Simulation summary

tetragonal InTi (space group P4/mmm), lattice parameters set to TiAl values
functional: r2SCAN meta-GGA
phonon-limited basal-plane resistivity at room temperature: 7.471 uOhm cm
e-ph resistivity at room temperature (I ∥ c): 19.99 uOhm cm
electron-phonon coupling parameter: 0.198
300 K electron mean free path: 12.63 nm

tetragonal PtCuTiMg (space group I-4m2), lattice parameters set to MgTiIrPt values
functional: r2SCAN meta-GGA
phonon-limited basal-plane resistivity at room temperature: 28.54 uOhm cm
e-ph resistivity at room temperature (I ∥ c): 41.56 uOhm cm
electron-phonon coupling parameter: 0.372
300 K electron mean free path: 4.398 nm

tetragonal Ga3RuSr (space group I4mm)
functional: r2SCAN meta-GGA
phonon-limited basal-plane resistivity at room temperature: 33.59 uOhm cm
e-ph resistivity at room temperature (I ∥ c): 56.58 uOhm cm
electron-phonon coupling parameter: 0.628
300 K electron mean free path: 4.507 nm

trigonal Ag2IrMg6 (space group P-3m1)
functional: r2SCAN meta-GGA
phonon-limited basal-plane resistivity at room temperature: 8.074 uOhm cm
e-ph resistivity at room temperature (I ∥ c): 9.797 uOhm cm
electron-phonon coupling parameter: 0.295
300 K electron mean free path: 14.81 nm

hexagonal Sn2Ag3Pd3 (space group P-6m2)
functional: r2SCAN meta-GGA
phonon-limited basal-plane resistivity at room temperature: 20.53 uOhm cm
e-ph resistivity at room temperature (I ∥ c): 11.33 uOhm cm
electron-phonon coupling parameter: 0.379
300 K electron mean free path: 8.105 nm

Mg5Sc3 (space group I4/mmm)
functional: r2SCAN meta-GGA
phonon-limited basal-plane resistivity at room temperature: 33.40 uOhm cm
e-ph resistivity at room temperature (I ∥ c): 23.66 uOhm cm
electron-phonon coupling parameter: 0.286
300 K electron mean free path: 6.447 nm

tetragonal ZnAgAu2Y2Mg2 (space group P-4m2), lattice parameters set to Mg2Sc2Au2AgZn values
functional: r2SCAN meta-GGA
phonon-limited basal-plane resistivity at room temperature: 23.05 uOhm cm
e-ph resistivity at room temperature (I ∥ c): 23.57 uOhm cm
electron-phonon coupling parameter: 0.539
300 K electron mean free path: 5.538 nm

tetragonal Ti2TaScP2 (space group I4mm)
functional: r2SCAN meta-GGA
phonon-limited basal-plane resistivity at room temperature: 19.39 uOhm cm
e-ph resistivity at room temperature (I ∥ c): 223.2 uOhm cm
electron-phonon coupling parameter: 0.264
300 K electron mean free path: 7.842 nm

tetragonal Hf4CB3 (space group P4/mmm)
functional: r2SCAN meta-GGA
phonon-limited basal-plane resistivity at room temperature: 8.020 uOhm cm
e-ph resistivity at room temperature (I ∥ c): 20.73 uOhm cm
electron-phonon coupling parameter: 0.352
300 K electron mean free path: 10.57 nm

hexagonal Al4Y3Ge2 (space group P-62m)
functional: r2SCAN meta-GGA
phonon-limited basal-plane resistivity at room temperature: 147.1 uOhm cm
e-ph resistivity at room temperature (I ∥ c): 54.51 uOhm cm
electron-phonon coupling parameter: 0.455
300 K electron mean free path: 4.168 nm

hexagonal NiRu2Mo (space group P-6m2), at 4.5 GPa
functional: r2SCAN meta-GGA
phonon-limited basal-plane resistivity at room temperature: 24.32 uOhm cm
e-ph resistivity at room temperature (I ∥ c): 33.26 uOhm cm
electron-phonon coupling parameter: 0.836
300 K electron mean free path: 2.488 nm

tetragonal ZnAgAu2Zr2Mg2 (space group P-4m2)
functional: r2SCAN meta-GGA
phonon-limited basal-plane resistivity at room temperature: 21.07 uOhm cm
e-ph resistivity at room temperature (I ∥ c): 23.85 uOhm cm
electron-phonon coupling parameter: 0.261
300 K electron mean free path: 10.33 nm

tetragonal Al4NiRh3 (space group P4/mmm)
functional: r2SCAN meta-GGA
phonon-limited basal-plane resistivity at room temperature: 7.271 uOhm cm
e-ph resistivity at room temperature (I ∥ c): 10.47 uOhm cm
electron-phonon coupling parameter: 0.205
300 K electron mean free path: 31.71 nm

OsO2 (space group P42/mnm)
functional: DFT (PBEsol)
phonon-limited basal-plane resistivity at room temperature: 27.96 uOhm cm
e-ph resistivity at room temperature (I ∥ c): 32.97 uOhm cm
electron-phonon coupling parameter: 0.489
300 K electron mean free path: 6.703 nm
expt.: resistivity 60 μΩ cm (single crystal, 300 K, approximate value), resistivity 22.4 μΩ cm (single crystal, 295 K)

AgPt5 (space group P4/mmm), on the lattice of AgAl5
functional: r2SCAN meta-GGA
phonon-limited basal-plane resistivity at room temperature: 16.03 uOhm cm
e-ph resistivity at room temperature (I ∥ c): 29.45 uOhm cm
electron-phonon coupling parameter: 0.525
300 K electron mean free path: 6.144 nm

tetragonal AgPtZn2 (space group P4/mmm)
functional: r2SCAN meta-GGA
phonon-limited basal-plane resistivity at room temperature: 6.105 uOhm cm
e-ph resistivity at room temperature (I ∥ c): 4.070 uOhm cm
electron-phonon coupling parameter: 0.229
300 K electron mean free path: 24.39 nm

tetragonal In5RuLu (space group P4/mmm), lattice parameters set to LaRuIn5 values
functional: DFT (PBEsol)
phonon-limited basal-plane resistivity at room temperature: 23.33 uOhm cm
e-ph resistivity at room temperature (I ∥ c): 26.70 uOhm cm
electron-phonon coupling parameter: 0.371
300 K electron mean free path: 7.388 nm

tetragonal W3V (space group P4/mmm)
functional: r2SCAN meta-GGA
phonon-limited basal-plane resistivity at room temperature: 4.382 uOhm cm
e-ph resistivity at room temperature (I ∥ c): 4.350 uOhm cm
electron-phonon coupling parameter: 0.157
300 K electron mean free path: 25.68 nm

tetragonal GaAg2SrGe (space group I4mm)
functional: r2SCAN meta-GGA
phonon-limited basal-plane resistivity at room temperature: 23.93 uOhm cm
e-ph resistivity at room temperature (I ∥ c): 10.33 uOhm cm
electron-phonon coupling parameter: 0.433
300 K electron mean free path: 9.094 nm

rhombohedral TiHf2C2 (space group R-3m)
functional: r2SCAN meta-GGA
phonon-limited basal-plane resistivity at room temperature: 21.01 uOhm cm
e-ph resistivity at room temperature (I ∥ c): 31.88 uOhm cm
electron-phonon coupling parameter: 0.291
300 K electron mean free path: 8.068 nm

tetragonal Al3Ru4Mo (space group P4/mmm)
functional: r2SCAN meta-GGA
phonon-limited basal-plane resistivity at room temperature: 9.736 uOhm cm
e-ph resistivity at room temperature (I ∥ c): 14.50 uOhm cm
electron-phonon coupling parameter: 0.194
300 K electron mean free path: 17.80 nm

Mg2TiAl (space group P4/mmm), on the lattice of Mg2TiSn
functional: r2SCAN meta-GGA
phonon-limited basal-plane resistivity at room temperature: 18.10 uOhm cm
e-ph resistivity at room temperature (I ∥ c): 22.38 uOhm cm
electron-phonon coupling parameter: 0.184
300 K electron mean free path: 9.408 nm

tetragonal AlV3 (space group P4/mmm)
functional: DFT (PBEsol)
phonon-limited basal-plane resistivity at room temperature: 25.86 uOhm cm
e-ph resistivity at room temperature (I ∥ c): 64.36 uOhm cm
electron-phonon coupling parameter: 0.417
300 K electron mean free path: 3.897 nm

rhombohedral Cu3Ca (space group R-3m)
functional: r2SCAN meta-GGA
phonon-limited basal-plane resistivity at room temperature: 6.691 uOhm cm
e-ph resistivity at room temperature (I ∥ c): 29.98 uOhm cm
electron-phonon coupling parameter: 0.337
300 K electron mean free path: 12.60 nm

TaNbSi3C5 (space group P3m1), at 6 GPa
functional: DFT (PBEsol)
phonon-limited basal-plane resistivity at room temperature: 109.9 uOhm cm
e-ph resistivity at room temperature (I ∥ c): 415.4 uOhm cm
electron-phonon coupling parameter: 0.978
300 K electron mean free path: 1.848 nm

tetragonal PtTiSr (space group P4/nmm), lattice parameters set to SrHfPt values
functional: DFT (PBEsol)
phonon-limited basal-plane resistivity at room temperature: 22.57 uOhm cm
e-ph resistivity at room temperature (I ∥ c): 203.8 uOhm cm
electron-phonon coupling parameter: 0.297
300 K electron mean free path: 5.651 nm

Sr2PtPd3 (space group R-3m)
functional: r2SCAN meta-GGA
phonon-limited basal-plane resistivity at room temperature: 30.40 uOhm cm
e-ph resistivity at room temperature (I ∥ c): 18.42 uOhm cm
electron-phonon coupling parameter: 0.211
300 K electron mean free path: 9.636 nm

rhombohedral Hf2CS (space group R-3m)
functional: r2SCAN meta-GGA
phonon-limited basal-plane resistivity at room temperature: 25.06 uOhm cm
e-ph resistivity at room temperature (I ∥ c): 165.4 uOhm cm
electron-phonon coupling parameter: 0.380
300 K electron mean free path: 8.479 nm

SrCa2Cu (space group P4mm), on the lattice of SrCa2Au
functional: r2SCAN meta-GGA
phonon-limited basal-plane resistivity at room temperature: 24.22 uOhm cm
e-ph resistivity at room temperature (I ∥ c): 19.83 uOhm cm
electron-phonon coupling parameter: 0.260
300 K electron mean free path: 10.06 nm

tetragonal RhPdBaGe2 (space group I-4m2)
functional: r2SCAN meta-GGA
phonon-limited basal-plane resistivity at room temperature: 40.39 uOhm cm
e-ph resistivity at room temperature (I ∥ c): 94.14 uOhm cm
electron-phonon coupling parameter: 0.535
300 K electron mean free path: 3.825 nm

hexagonal TiZrB4 (space group P6/mmm)
functional: r2SCAN meta-GGA
phonon-limited basal-plane resistivity at room temperature: 5.285 uOhm cm
electron-phonon coupling parameter: 0.117
300 K electron mean free path: 42.01 nm

TiRhCuSi2 (space group I-4m2)
functional: r2SCAN meta-GGA
phonon-limited basal-plane resistivity at room temperature: 44.32 uOhm cm
e-ph resistivity at room temperature (I ∥ c): 38.96 uOhm cm
electron-phonon coupling parameter: 0.367
300 K electron mean free path: 5.512 nm